Calculated properties

TiTaSi2 [P-6m2] | r²SCAN | density of states within about 0.4 eV of the Fermi energy: 0.457 states/eV per atom
Ir7Pt [Cmmm], substitutional cobalt impurity at the platinum site (Co(Pt)), sublattice concentration 1/4 | r²SCAN | density of states within about 0.4 eV of the Fermi energy: 0.960 states/eV per atom | spin polarization near the Fermi level: 0.04 % | total magnetic moment per cell: 2.107 Bohr magnetons | largest atomic spin magnetic moment: 2.025 Bohr magnetons
Ge3SiO8 [Pmmm], substitutional gallium impurity at the germanium site (Ga(Ge)) (site 3 of 3), sublattice concentration 1/12 | PBEsol | substitution energy E_sub: 1.22 eV
BaPbSn2F8, nanosheet | PBEsol | electron affinity: 1.63 eV
Hf3Zr3C4N2 [P321] | optB88-vdW (remark: doubtful: it includes the strain energy of another functional's geometry) | ΔE_f: -1.26 eV per atom
WMoS2Se2 [P3m1], neutral selenium vacancy (V(Se)) (site 4 of 4), 36-atom supercell | vdW-DF-C09 | calculated energy gap between occupied and unoccupied states: 0.033 eV
Cd4SSeTe2 [R3m], neutral selenium vacancy (V(Se)), 32 atoms per supercell, pure elements as reference | PET-OMAD-S (machine-learned potential) | defect formation enthalpy ΔH_f: 2.64 eV
In2Ga3AlAs3P3 [P1] | PBE | ΔE_f: -0.35 eV per atom
gamma-titanium aluminide, (1 1 0)-oriented surface, d_slab = 8.0 Å | PET-MAD-S 1.6 (machine-learned potential) | E_surf: 1.90 J/m2
MnSnH3 [Cmcm], nanosheet, 2-layer-thick film | LDA (remark: doubtful) | E_vac − E_F: 4.39 eV
molybdenum mononitride [P63/mmc], neutral nitrogen vacancy (V(N)), 32-atom supercell, Mo-rich conditions | LDA | defect formation enthalpy ΔH_f: 0.50 eV
tetrataenite (FeNi), (1 1 0)-oriented surface, d_slab = 8.7 Å | WC | magnetic moment per atom: 1.68 μB/atom
rhombohedral GeSe [R3m], sheet, 2 layers | PBEsol (remark: doubtful) | electron affinity: 4.61 eV [measured: GeSe (Pnma): electron affinity = 4.27 eV (ionisation energy less the band gap)]
CaFI [P63/mmc], (11-20) surface, 11.0 Å film | LDA (remark: doubtful: it includes the strain energy of another functional's geometry) | E_surf: 0.23 J/m2
SrInCdSb2 [P3m1] | LAK (remark: doubtful: it includes the strain energy of another functional's geometry) | ΔE_f: -0.50 eV per atom
Si5PC2 [Cm], pair in the close arrangement | PBE | minimum distance between the two phosphorus atoms: 2.308 Å
SiGe2N4 [I-42d] | PET-OMAD-S+D3(BJ) (machine-learned potential) | alloy formation enthalpy from the I-43d parent compounds Si3N4 and Ge3N4: -4.483 meV/atom
HfZrO4 [I41/a], (110) surface, 7.1 Å film | WC | ionisation energy: 5.77 eV
Janus SnSSe [P3m1], sheet, 2 layers | PBE+D3(BJ) | average electron effective mass: 0.34 m_e
zinc-blende ZnS, (1 1 0)-oriented surface, d_slab = 11.4 Å | LDA | ionisation energy: 6.06 eV [measured: ionisation energy = 7.5 eV ((110) face, photoemission)]
TiNiGeSi [Pmn21], (1 0 0)-oriented surface, d_slab = 5.8 Å | RPBE | E_vac − E_F: 4.33 eV
ZrO2 [Pca21], (100) surface, 8.0 Å film | PBEsol | electron affinity: 3.50 eV [measured: ZrO2 (phase not stated): electron affinity = 2.4 eV]
MgZnO2 [R3m], (11-20)-oriented surface, d_slab = 4.9 Å | PBE | average nearest-neighbor distance ⟨d_NN⟩: 1.912 Å | film thickness (nucleus to nucleus): 3.318 Å | separation of the closest pair of atoms: 1.869 Å
KTlBr2 [P-3m1], (11-20) surface, 9.0 Å film | PBEsol | electron affinity: 2.37 eV
SnGeBi4Se8 [Cm] | r2SCAN+D3(BJ) | mean layer spacing: 13.44 Å
In6AlGaN8 [Cm] | SevenNet-0 (machine-learned potential) | compression modulus: 131 GPa
Hg2ZnSeTe2 [I-4m2], (100) surface, 6.7 Å film | LDA (remark: doubtful: it includes the strain energy of another functional's geometry) | E_surf: 0.37 J/m2
Si2CGe [Pmn21] | PBEsol | ΔE_f: 0.16 eV per atom
Pd3Zn [P63/mmc], (0001)-oriented surface, d_slab = 4.5 Å | PBE | average nearest-neighbor distance ⟨d_NN⟩: 2.683 Å | film thickness (nucleus to nucleus): 2.264 Å | separation of the closest pair of atoms: 2.683 Å
WMoSe4 [C2/m], nanosheet, 1-layer slab | LDA | electron affinity: 4.19 eV
B3Al2As5 [C2], (1 0 0)-oriented surface, d_slab = 8.2 Å | PBEsol | ionisation energy: 4.49 eV
PdSeS [Pca21], (100) surface, 11.6 Å film | r²SCAN (remark: doubtful) | density of states within about 0.2 eV of the Fermi energy: 0.189 states/eV per atom